We ran PET-OMat-S (machine-learned potential) on Li2FeO3 in Cmc2_1, no. 36 ((100) in-plane biaxial strain of +1%) and found that its volume is 11.3 Å³ per atom. Experiment gives Lu (P63/mmc) a volume of 29.50 Å³/atom (diffraction). We ran PET-OMAD-S (machine-learned potential) on Lu in P6_3/mmc, no. 194 and found that its volume is 27.0 Å³ per atom. In the lab, Ba (Im-3m) shows a volume of 63.44 Å³/atom (300 K, diffraction). We ran DFT (PBE) on Ba in Im-3m, no. 229 and found that its volume is 63.6 Å³ per atom. When CoNi7Ge4Si4 in Pm, no. 6 ((010) in-plane biaxial strain of +2%) is calculated with DFT (r2SCAN), the volume is 12.6 Å³ per atom. When Li2TaNbO6 in C2 (-0.75% biaxial strain in the (001) plane) is calculated with MACE-MPA-0 (machine-learned potential), the volume is 12.4 Å³ per atom. When Sc4InN5 in I4/mmm (+0.75% biaxial strain in the (001) plane) is calculated with SevenNet-l3i5+D3(BJ) (machine-learned potential), the volume is 11.7 Å³ per atom. When ordered Si0.5Ge2.5P4 in Pm, no. 6 (under 3 GPa pressure) is calculated with PET-OMat-S (machine-learned potential), the volume is 21.9 Å³ per atom. When Fe4Co3Ni in Pmm2, no. 25 ((010) in-plane biaxial strain of +2%) is calculated with DFT (PBEsol), the volume is 11.1 Å³ per atom. As measured, InGaO3 (P63/mmc) has a volume of 11.42 Å³/atom (diffraction). We ran DFT-LDA on InGaO3 in R3c, no. 161 and found that its volume is 10.8 Å³ per atom. We ran DFT (PBEsol) on ordered Hf0.5Ti0.5O2 in C2/m, no. 12 ((001) in-plane biaxial strain of -1.6%) and found that its volume is 12.3 Å³ per atom. We ran DFT (r2SCAN) on ordered Mg0.5Cd0.5S0.5Se0.5 in P3m1, no. 156 ((10-10) in-plane biaxial strain of -0.8%) and found that its volume is 25.5 Å³ per atom. Experimentally, unstrained ZnTe (F-43m) has a volume of 28.22 Å³/atom (diffraction). When zinc blende ZnTe ((001) in-plane biaxial strain of -0.5%) is calculated with DFT (PBEsol), the volume is 27.6 Å³ per atom. When ordered Zr0.5Ti2.5CN in C2, no. 5 is calculated with GFN1-xTB (tight binding), the volume is 11.6 Å³ per atom. When InGaS3 in R3c, no. 161 is calculated with SevenNet-0 (machine-learned potential), the volume is 21.5 Å³ per atom. When TiCu (P4/mmm) is measured, the volume is 14.08 Å³/atom (diffraction). When B2 TiCu (initial space group P4/mmm) is calculated with DFT (PBEsol), the volume is 14.0 Å³ per atom. We ran PBE+D3(BJ) on Zn2AsBr in P2, no. 3 ((001) in-plane biaxial strain of +1.6%) and found that its volume is 23.2 Å³ per atom. When CaMn2Sb2 in P-3m1, no. 164 (under 4 GPa pressure) is calculated with DFT (r2SCAN), the volume is 24.5 Å³ per atom. When In5AlN6 in P31m, no. 157 is calculated with PET-OMat-S (machine-learned potential), the volume is 15.0 Å³ per atom. When CdGeAs2 in Fdd2, no. 43 is calculated with PET-OMAD-S (machine-learned potential), the volume is 25.0 Å³ per atom. When Fe3RhN in Pm-3m, no. 221 ((111) in-plane biaxial strain of +1.6%) is calculated with DFT (r2SCAN) (remark: doubtful), the volume is 11.4 Å³ per atom. When unstrained CdTe (F-43m) is measured, the volume is 34.01 Å³/atom (diffraction). When cubic CdTe (uniaxial strain ∥ [111]: +0.5%) is calculated with DFT (PBE), the volume is 36.3 Å³ per atom. We ran DFT (PBE) on Pd2AgCu in Fm-3m, no. 225 and found that its volume is 15.3 Å³ per atom. When Pb2ZrSnO6 in I4mm, no. 107 is calculated with DFT (PBEsol), the volume is 14.0 Å³ per atom. When layered LiNiO2 in R-3m, no. 166 (under 5 GPa pressure) is calculated with DFT (PBE), the volume is 8.3 Å³ per atom. We ran vdW-DF-cx on alpha-Nb2C in Pnma, no. 62 (uniaxial strain ∥ [010]: +1.6%) and found that its volume is 14.0 Å³ per atom. We ran DFT (PBE) on IrRh2Sn in I4/mmm (+3.6% uniaxial strain along [001]) and found that its volume is 15.9 Å³ per atom. We ran SevenNet-0 (machine-learned potential) on Zr6NiTe2 in P-62m, no. 189 ((0001) in-plane biaxial strain of +3.6%) and found that its volume is 22.1 Å³ per atom. Experiment gives NdS (Fm-3m) a volume of 22.92 Å³/atom (diffraction). When NdS in Fm-3m is calculated with DFT (r2SCAN), the volume is 24.1 Å³ per atom. When Sn (Fd-3m) is measured, the volume is 34.19 Å³/atom (diffraction). We ran GFN1-xTB (tight binding) on diamond cubic Sn and found that its volume is 34.4 Å³ per atom. We ran DFT (PBE) on Ge2BiSbTe5 in Cm, no. 8 ((010) in-plane biaxial strain of +1%) and found that its volume is 33.7 Å³ per atom. When Cs2LiBiBr6 in P4/mmm, no. 123 is calculated with DFT (PBEsol), the volume is 35.9 Å³ per atom. We ran DFT (PBEsol) on GeSiO4 in I-4 (+2.4% biaxial strain in the (110) plane) and found that its volume is 16.0 Å³ per atom.